Computed values

Li2YInSeS3 (Pm); PBEsol (remark: without LO-TO splitting); highest zone-center phonon frequency 308 cm⁻¹
Au4Al3 (I4/mmm), +5.4% shear strain between [110] and [001]; SevenNet-0 (machine-learned potential); lowest optical phonon at the zone centre (negative if imaginary) 13.12 cm⁻¹
AlAsIn<sub>3</sub>Sb<sub>3</sub> (Cm, monoclinic); EV93; mean electron effective mass 0.04 electron masses
L12 Ni<sub>3</sub>Sn (Pm-3m, cubic), uniaxial [001] strain of +1.6%, laterally clamped; HISS; lowest optical phonon at the zone centre (negative if imaginary) 139.6 cm⁻¹
YRh4P3 (P4/mmm), on the lattice of CaRh4P3; r2SCAN+SOC; density of states within about 0.2 eV of the Fermi level 0.431 states/eV per atom
Heusler Co<sub>2</sub>MnSn, strained +2.25% in shear between [110] and [001]; r2SCAN+rVV10; density of states within about 0.2 eV of the Fermi level 0.410 states/eV per atom; mean Fermi velocity 5.004 10⁵ m/s; spin polarisation near the Fermi level 24.84 %; largest spin moment on one atom 3.433 μB; energy relative to the unstrained cell 2.565 meV/atom; shear stress 2.855 GPa [lab value: unstrained Co2MnSn (L2_1, Fm-3m): ordered moment = 3.6 μB (for Mn)]
NbO (Pm-3m), -1% uniaxial strain along [111]; OFR2; volume 12 Å³ per atom [lab value: unstrained NbO (Pm-3m): volume = 12.44 Å³/atom (diffraction)]
Ge<sub>2</sub>TaTi<sub>2</sub>Zr (P4mm, tetragonal); AM05; formation energy -0.6 eV per atom
AgAu<sub>3</sub>Li<sub>4</sub>Te<sub>4</sub> (C2/m, monoclinic); WC (remark: doubtful: it includes the strain energy of another functional's geometry); formation energy -0.4 eV per atom
SSeSi (P2/m, monoclinic); LDA; calculated band gap 0.4 eV
PbPdTi (F-43m, cubic); LDA (remark: without LO-TO splitting); highest zone-center phonon frequency 211 cm⁻¹
AlCY<sub>2</sub>Zn (P4/mmm, tetragonal); PET-OMat-S (machine-learned potential); lowest optical phonon at the zone centre (negative if imaginary) -87.59 cm⁻¹
RhNiP (F-43m); PBEsol; calculated band gap 0.0 eV
CaPb<sub>2</sub>SSe<sub>2</sub>SrTe (Pm, monoclinic); r²SCAN; mean electron effective mass 0.25 electron masses
H3BOF4 (P-1), at 4.5 GPa; r2SCAN+D3(BJ); lowest optical phonon at the zone centre (negative if imaginary) 103.9 cm⁻¹
H<sub>2</sub>RbSi (C2, monoclinic), under biaxial strain of +2% in the (100) plane; r²SCAN; strain normal to the (100) plane -1.695 %
In<sub>3</sub>Lu<sub>6</sub>N<sub>2</sub>P (C2/m, monoclinic); r2SCAN+SOC; density of states within about 0.4 eV of the Fermi level 0.356 states/eV per atom
PtCd3 (P4/mmm); HSE12s; calculated band gap 0.0 eV
F<sub>6</sub>FeLa (Fm-3m, cubic); WC; net magnetic moment 0.6 μB per atom
SrAg5 (F-43m), at 1.5 GPa; HSE06; calculated band gap 0.0 eV
BrGa<sub>2</sub>I (C2/m, monoclinic); HSE06+D3(BJ); calculated smallest direct gap 1.273 eV; hole mass (harmonic mean over directions) 0.242 m_e
AlCuScZn (F-43m, cubic); r²SCAN; density of states within about 0.2 eV of the Fermi level 0.267 states/eV per atom; mean Fermi velocity 8.671 10⁵ m/s; Drude plasma energy (mean over directions) 5.894 eV; resistivity times mean free path, ρλ (mean over directions) 12.11 10⁻¹⁶ Ω m²
B<sub>2</sub>W<sub>3</sub> (P4/mbm, tetragonal); r2SCAN+SOC; calculated band gap 0.0 eV
Ag<sub>4</sub>BaMg<sub>2</sub> (I4/mmm, tetragonal); HSE06; volume 23 Å³ per atom